DFT results

HSE06 run on Ca3Ga2O6 in P2_1/c finished: volume = 13.5 Å³/atom
r2SCAN+rVV10 run on AuCl (aurous chloride) in I4_1/amd, (001) facet finished: surface energy = 0.24 J/m2
r2SCAN run on Ni3Sn-type Ti3In, (20-21) facet finished: surface energy = 1.84 J/m2
PBEsol+DMFT at 600 K with U = 6 eV, J = 0.7 eV and a fixed double counting run on Ca3Ni7C2 in R-3m, u: 6.0, j: 0.7, double counting: fixed, bands: pbesol, kelvin: 600 finished: magnetic ions' share of the states at the poorer edge of the gap by DMFT, taken as 0 if there is no gap or a wide band sets it = 0.00 %
the RPA on the volume (on r2SCAN's orbitals) run on SrB2O4 (strontium metaborate) in Pbcn finished: volume by the RPA = 12.16 Å³ per atom; vs lab value: volume = 12.26 Å³/atom (293 K, diffraction)
r2SCAN run on LaMo2Si2C in P4/mmm finished: resistivity at 300 K of a square wire 8 nm wide in r2SCAN = 64.3 μΩ cm
r2SCAN run on ScIrO4 in P2_1/c finished: net moment = 0.00 μB/atom
r2SCAN run on Ag4TeSe2 in C2/m finished: calculated band gap = 0.10 eV
rev-vdW-DF2 run on PtSe in R-3m finished: energy of formation = -0.27 eV/atom
r2SCAN run on tetragonal caesium azide in I4/mcm finished: density = 3.32 g/cm³, energy above competing phases = -14 meV/atom, cohesive energy = 3.95 eV/atom; vs lab value: density = 3.5 g/cm³ (approximate)
r2SCAN run on TiTaSb in I4/mmm finished: bulk modulus = 120 GPa
DFT (HSE06) run on TlV4O8 in Cm finished: band gap of the HSE06 run from which G0W0 starts = 1.45 eV
r2SCAN+rVV10 run on SiH in P-3m1 finished: bulk modulus = 25 GPa
r2SCAN run on CaGeN2 in I-42d finished: volume = 13.1 Å³/atom
r2SCAN run on Fe (elemental iron) in Fm-3m finished: net moment = 2.78 μB/atom; vs lab value: Fe (Im-3m): saturation moment per atom = 2.22 μB (magnetization)
r2SCAN+DMFT at 600 K with a fixed double counting, paramagnetic run on Ti2ZnN in Cmcm finished: paramagnet's gap by DMFT = 0.0 eV, mass enhancement by DMFT = 1.17, electronic heat capacity coefficient γ by DMFT, per formula unit = 5.3 mJ/(mol K²), largest instantaneous local moment along one axis by DMFT = 1.61 μB, paramagnet's largest lasting local moment along one axis by DMFT = 0.11 μB